Computed values

Within r²SCAN+rVV10, Ba2SbS3 [Immm] is found to have a reflection dip wavelength λ_dip of 470 nm and a reflectance at the dip of 17 %.
CsK2NpO4 [C2/m] was studied in r²SCAN, where its electron m* at 2° relative to [101] equals 0.62 m₀, its b-axis electron effective mass equals 1.9 m₀ and its electron effective mass at 22° from the c axis equals 2.8 m₀.
Within r²SCAN+U, lithium strontium plutonium bromide (LiSrPuBr6) [P-31c] is found to have an energy separation between the spin-up and spin-down valence band maxima of 0.95 eV and an energy separation between the spin-up and spin-down conduction band minima of 1.69 eV.
Within r²SCAN, niobium vanadium nickel carbide (Nb6V3Ni3C2) [Imm2] is found to have an average Bader volume of Nb of 14.7 Å³, an average Bader volume of V of 12.2 Å³, an average Bader volume of Ni of 14.8 Å³ and an average Bader volume of C of 11.1 Å³.
gadolinium iron boride (GdFe4B) [P6/mmm] was studied in r²SCAN, where its Gd 5d contribution to N(EF) in states per eV per Gd atom equals 0.26, its Gd 4f contribution to N(EF) in states per eV per Gd atom equals 0.018, its Fe 3d contribution to N(EF) in states per eV per Fe atom equals 0.39 and its B 2p contribution to N(EF) in states per eV per B atom equals 0.20.
Within r²SCAN, francium rubidium mercury fluoride (Fr3RbHg2F9) [P-3m1] is found to have an average mercury spin moment with its induced spin polarisation included of 0.35 Bohr magnetons.
RuIrZn [I4mm] was studied in r²SCAN, where its computed electronic band gap equals 0.00 eV.
the Sr-Cu-Sn compound Sr4CuSn8 [Pmm2] was studied in r²SCAN, where its N(EF) including spin-orbit coupling equals 0.52 per eV per atom.
Within r²SCAN, the Sc-Pd-Ag compound Sc4Pd3Ag [P4/mmm] is found to have a reflectivity at 450 nm of 22 %, a reflectivity at 550 nm of 39 %, a reflectivity at 633 nm of 58 % and a reflectivity at 650 nm of 60 %.
Within HSE, calcium magnesium zinc oxide (CaMgZn2O4) [I-42m] is found to have a computed min. direct gap of 3.66 eV and a computed energy gap including spin-orbit interaction of 3.61 eV.
the Pt-Sn compound Pt2Sn3 [P63/mmc] was studied in r²SCAN, where its real relative permittivity (n² − k²) at 633 nm equals -2.3 and its Im(ε) at 633 nm equals 23.
scandium antimonide (Sc2Sb) [P4/nmm] was studied in r²SCAN, where its Curie transition temperature equals 118 K, its magnetic transition temperature from mean-field theory (MFT) equals 215 K, its Weiss temperature equals 215 K and its energy span of the magnon dispersion equals 697 meV.
niobium germanide (Nb3Ge) [P42/n] was studied in r²SCAN, where its number of 4d electrons per niobium atom in filled states equals 4.2, its niobium 4d band centre (filled states only, Fermi level at zero) equals -2.01 eV, its number of 4s electrons per germanium atom in filled states equals 1.2, its germanium 4s band centre (filled states only, Fermi level at zero) equals -9.56 eV, its number of 4p electrons per germanium atom in filled states equals 2.9 and its germanium 4p band centre (filled states only, Fermi level at zero) equals -3.49 eV.
Within r²SCAN shifted to the HSE06 gap, CsHF3 [P21/c] is found to have a refractive index n for 589 nm light polarised at 55° to the c axis of 1.37, an index of refraction at 34° to the a-axis for a wavelength of 589 nm of 1.55 and a refractive index along the b axis at 589 nm of 1.71.
Within r²SCAN, Ni2Cu5Zn2 [Cm] is found to have a cell volume per atom of 11.5 Å3/atom.
Within r²SCAN, palladium bismuth arsenide (Pd3BiAs) [Immm] is found to have a reflectivity at 450 nm of 54 %, a reflectivity at 550 nm of 57 %, a reflectivity at 633 nm of 61 % and a reflectivity at 650 nm of 62 %.
Within r²SCAN+rVV10, mercury zinc telluride (HgZnTe2) [Pmc21] is found to have a number of 5p electrons per tellurium atom in filled states of 4.9 and an occupied Te 5p band centre relative to the VBM of -2.56 eV.
K3Tl3CdF8 [R-3m] was studied in r²SCAN, where its potassium electric field gradient (Vzz) equals 2.00 ×10²¹ V/m², its quadrupole asymmetry parameter for potassium equals 0.50, its magnitude of the K quadrupole coupling constant equals 2.92 MHz, its highest zero-field quadrupole resonance frequency of the K nuclei equals 1.52 MHz, its thallium electric field gradient (Vzz) equals 7.99 ×10²¹ V/m² and its quadrupole asymmetry parameter for thallium equals 0.64.
Within r²SCAN, barium lanthanum cobalt sulfide (BaLa2CoS5) [I4/mcm] is found to have a cell volume per atom of 24.1 Å3/atom. As measured, it has a volume of 23.61 Å³/atom (diffraction).
Within r²SCAN, the Pr-Mg compound Pr5Mg41 [I4/m] is found to have an electronic density of states at the Fermi level N(EF) of 0.31 per eV per atom.
PaH2Te [Pmmn] was studied in r²SCAN, where its plasma frequency ωp equals 0.53 eV, its √⟨v_F²⟩ equals 1.58 ×10⁵ m/s, its electrical resistivity times electron MFP equals 316 ×10⁻¹⁶ Ω m², its smallest principal plasma frequency equals 0.27 eV, its ħω_p (max) equals 0.64 eV and its ρλ product along the best axis equals 235 ×10⁻¹⁶ Ω m².
Within r²SCAN+U shifted to the HSE06 gap, calcium zinc cobalt fluoride (CaZnCo2F8) [Cmmm] is found to have an index of refraction along a at a wavelength of 589 nm of 1.51, a refractive index along the b axis at 589 nm of 1.50 and a nc(589 nm) of 1.53.
the Pd-Ag-Zn compound Pd6AgZn [C2/m] was studied in r²SCAN (remark: metallic, and in good metals electrons carry most of the heat), where its bulk modulus divided by modulus of rigidity equals 3.52, its speed of sound (longitudinal) equals 4.50 km/s, its transverse speed of sound equals 2.04 km/s, its average acoustic velocity equals 2.30 km/s, its Debye temperature equals 278 K and its minimum lattice thermal conductivity equals 0.79 W/(m K).
zinc-blende CdTe [F-43m] was studied in r²SCAN+rVV10, where its electron DOS effective mass equals 0.094 m₀, its effective density of states in the conduction band at 300 K equals 7.2e+17 cm⁻³, its energy offset of the second conduction band from the first equals 3.71 eV, its hole eff. mass equals 0.57 m₀, its valence band DOS mass equals 1.7 m₀ and its effective density of states for holes at T = 300 K equals 5.5e+19 cm⁻³. As measured, it has a hole mass of 0.66 m_e (zincblende, 77 K).